DFT results

| crystal | symmetry | system | method | cell volume per atom [Å3/atom] | measured |
|---|---|---|---|---|---|
| Au₅Ag₃Pt₄ | P6̄2m, no. 189 | - | r2SCAN | 16.6 | - |
| Ti₇Sr₈SiO₂₄ | R3̄, no. 148 | - | r2SCAN | 11.7 | - |
| Ba4Zn5As4O3 | Pmna | - | r2SCAN | 21.4 | - |
| Be₃Cu₂Rh | P4/mmm, no. 123 | - | r2SCAN | 10.0 | - |
| Nb₄RbO₁₀ | P1̄, no. 2 | - | r2SCAN | 17.1 | - |
| Y4HfN5 | P-3m1 | - | r2SCAN | 13.9 | - |
| Zr₈In₂N₉ | P6̄m2, no. 187 | - | r2SCAN | 13.8 | - |
| Sn₂Th₅As₄N₄ | R3̄m, no. 166 | - | r2SCAN+rVV10 | 22.2 | - |
| Sr₂NF | R3̄m, no. 166 | - | HSE06 | 18.9 | - |
| Ba₂LiNaB₁₂Se₂ | C2/m, no. 12 | - | r2SCAN | 15.0 | - |
| RbTl3Cl2F2 | R-3m | - | r2SCAN+rVV10 | 26.1 | - |
| HfNaS₂ | P6₃/mmc, no. 194 | - | r2SCAN | 19.6 | - |
| Li2Te2O5 | Pbcn | - | r2SCAN | 14.2 | Li2Te2O5 (P21/c): volume = 13.79 Å³/atom (diffraction) |
| V₁₅Sc₃C₁₃ | P2/m, no. 10 | - | r2SCAN | 10.7 | - |
| Hg₃Sc₂Na₂ | I4/mmm, no. 139 | - | r2SCAN+rVV10 | 24.1 | - |
| SnSbTe3 | R3m | - | r2SCAN | 33.4 | - |
| Re₃Ta₃O | Fd3̄m, no. 227 | - | r2SCAN | 14.9 | - |
| Sb₂O₅ | C2/c, no. 15 | - | r2SCAN+rVV10 | 11.4 | volume = 11.37 Å³/atom (diffraction) |
| Sr3Pr4O9 | P-3m1 | - | r2SCAN | 16.6 | - |
| Ir₅Nb₃ | P4/mmm, no. 123 | - | r2SCAN | 15.3 | - |
| LuLaI₆ | R3, no. 146 | - | HSE06 | 51.6 | - |
| ScYSeS | R3m, no. 160 | - | r2SCAN | 20.8 | - |
| WBaS₄ | I4₁/a, no. 88 | - | r2SCAN+rVV10 | 28.2 | - |
| MoTaSbTe₃ | Pmn2₁, no. 31 | - | r2SCAN+D4 | 25.6 | - |
| Hf₂CaSrO₆ | P4₂mc, no. 105 | - | r2SCAN+rVV10 | 13.1 | - |
| InPt₄Sm | F4̄3m, no. 216 | - | r2SCAN | 18.5 | - |
| Ba3Pb2O3 | P4/nmm | - | r2SCAN+rVV10 | 23.4 | - |
| SnRh₂Te | P2₁/c, no. 14 | - | r2SCAN+rVV10 | 19.1 | - |
| Pt₁₆Ni₃₁Ti₁₆ | Pm, no. 6 | spin polarization neglected | r2SCAN | 12.8 | - |
| In₇PdY₈O₂₄ | P1̄, no. 2 | - | r2SCANh | 12.8 | - |
| RbTa3Mo6Si18N36 | Amm2 | - | r2SCAN | 13.0 | - |
| CaNiMnO4 | Pmc21 | - | r2SCAN+U | 10.1 | - |